Calculated properties

Co1 V1 W2 in P4/mmm, no. 123 was studied in DFT (PBEsol), where its V/N equals 13.6 Å3/atom.
Within r2SCAN meta-GGA, Al1 Cu2 Ga1 O4 in P2/m, no. 10 is found to have a V/N of 10.4 Å3/atom.
Al3 Hf1 Y1 Zr7 in Amm2, no. 38 was studied in r2SCAN meta-GGA, where its V/N equals 21.4 Å3/atom.
Within r2SCAN meta-GGA, TaRe3B2 in Fmm2 is found to have a V/N of 12.0 Å3/atom.
Within r2SCAN meta-GGA, C3 U2 Y1 in I4/mmm, no. 139 (treated as non-magnetic) is found to have a V/N of 15.4 Å3/atom.
B1 Os1 Zr1 in I41/amd, no. 141 was studied in r2SCAN meta-GGA, where its V/N equals 13.5 Å3/atom.
Within DFT (PBEsol), Hf2 Ni1 in I4/mcm, no. 140 is found to have a V/N of 17.3 Å3/atom. Experiment gives it a volume of 17.95 Å³/atom (diffraction).
LiHo2Pt3 in C2/m was studied in r2SCAN meta-GGA, where its V/N equals 18.7 Å3/atom.